First-principles data

Zr2TiN4 [Pna2_1, no. 33]
functional: r²SCAN
volume: 11.3 Å³/atom

Cs6BaCl8 [Fm-3m, no. 225]
functional: r²SCAN
shear modulus: 6 GPa
Young's modulus: 15 GPa

Mg2HfSe4 [Cmmm]
functional: r2SCAN+rVV10
volume: 23.0 Å³/atom

Ti2MnFeRuCu [Pmm2, no. 25]
functional: r²SCAN
volume: 13.7 Å³/atom

MgZn3S4 [C2, no. 5]
functional: r²SCAN
density: 4.03 g/cm³
energy above competing phases: 172 meV/atom
cohesive energy: 3.23 eV/atom

ScHgAl (100) surface [F-43m, no. 216]
functional: r²SCAN
surface energy: 1.44 J/m2

HoVO4 [P2_1/c, no. 14]
functional: HSE06
remark: 4f levels left out
calculated least direct gap: 4.93 eV
experiment: HoVO4 (I41/amd): band gap = 3.79 eV (optical absorption)

Ba2CuInS4 [P2_1/c, no. 14]
functional: r²SCAN
density: 4.66 g/cm³
energy above competing phases: 17 meV/atom
cohesive energy: 4.31 eV/atom

V2TcO7 [Pa-3, no. 205]
functional: HSE06
volume: 16.0 Å³/atom

Cu6Sn [C2/m]
functional: r²SCAN
density: 8.85 g/cm³
cohesive energy: 3.79 eV/atom
states at Fermi level: 0.303 per eV per atom

Mo3ReO12 [P31m]
functional: r2SCAN+U
shear modulus: 51.5 GPa
Young's modulus: 136 GPa

CdBr2Cl3 [P-1], (1-12) surface
functional: r2SCAN+rVV10
surface energy: 0.19 J/m2

MnTe [P-3m1, no. 164]
functional: r2SCAN+rVV10
volume: 30.0 Å³/atom
experiment: MnTe (P63/mmc): volume = 25.25 Å³/atom (diffraction)

V2SiO4 [Fd-3m, no. 227], gap: own, wavelength: 589, thickness: 500
functional: r2SCAN+U
calculated height of the onset of absorption above the band gap: 0.05 eV
calculated Kane energy of the transition across the least direct gap: 0.39 eV
refractive index at 589 nm: 2.25
birefringence at 589 nm: 0.058

In4W8O27 [Cmm2, no. 35]
functional: B3LYP
calculated band gap: 2.41 eV

MoRh7 [P-6m2, no. 187]
functional: r²SCAN
net magnetic moment: 0.00 μB/atom